DFT results

Pt4S5Se3 in Pm was studied in r2SCAN, where its N(E) within ~0.4 eV of EF equals 0.130 states/eV per atom.
Within MACE-MPA-0 (machine-learned potential), Ge2SnSe2Te in I4/mmm is found to have a lowest optical-branch frequency at the BZ center (negative for an imaginary mode) of -94.68 cm-1.
Within PBEsol, trigonal TiMoSe3Te in P3m1 is found to have a N(E) within ~0.2 eV of EF of 0.301 states/eV per atom.
Within PBE, a two-dimensional (2D) nanosheet of As4P3Br3 (uniaxially strained by +1.2% along a shortest lattice vector) is found to have an E(ε) − E(0) of 0.761 meV atom⁻¹ and a uniaxial stress (tension positive) of 0.507 N/m.
tetragonal Na3BiO4 in I-42m was studied in PBE (remark: doubtful), where its mh* (harmonic average over directions) equals 6.101 m0.
Within PET-OMat-S (machine-learned potential), trigonal CrMnSb2 in P-3m1 is found to have a formation energy per atom of 0.03 eV per atom.
Within r2SCAN, rhombohedral Bi2RuFeO6 in R3 (+3% [0001] uniaxial strain) is found to have a net magnetization of 0.41 Bohr magnetons per atom.
Within PBE+D3, perovskite CsCdF3 (remark: doubtful) is found to have a mh* (harmonic average over directions) of 1.162 m0.
tetragonal La2NiSiTe6 in P4/mmm was studied in r2SCAN, where its N(E) within ~0.2 eV of EF equals 0.516 states/eV per atom.
Within PET-OMat-S (machine-learned potential), In3AlP2As2 in Amm2 (Amm2 order with 42% unlike pairs) is found to have a total energy with respect to the Pmm2-ordered phase of 6.266 meV atom⁻¹.
rock-salt BaO in Fm-3m was studied in PBE, where its compression modulus equals 70 GPa. As measured, BaO (Fm-3m) has a bulk modulus of 72 GPa (powder).
tetragonal TiSi in P4/nmm was studied in LDA, where its lowest optical-branch frequency at the BZ center (negative for an imaginary mode) equals -87.24 cm-1.
Within PBE, cubic perovskite SrNbO3 in Pm-3m (-0.5% uniaxial strain along [110]) is found to have an E(ε) − E(0) of 0.192 meV atom⁻¹ and a uniaxial stress (tension positive) of -0.878 GPa.
Nb3Mo2CN4 in Amm2 (+1.5% biaxial strain in the (001) plane) was studied in WC, where its N(E) within ~0.2 eV of EF equals 0.217 states/eV per atom, its E(ε) − E(0) equals 11.37 meV atom⁻¹ and its direction-averaged in-plane stress σip (positive for tension) equals 11.20 GPa.
Within MACE-MPA-0 (machine-learned potential), SrAg4PbO4 in C2 is found to have a formation energy per atom of -0.95 eV per atom.
Within EAM (force field), L12 MgAg3 in Pm-3m (+0.5% biaxial strain in the (001) plane) is found to have a lowest optical-branch frequency at the BZ center (negative for an imaginary mode) of 100.8 cm-1.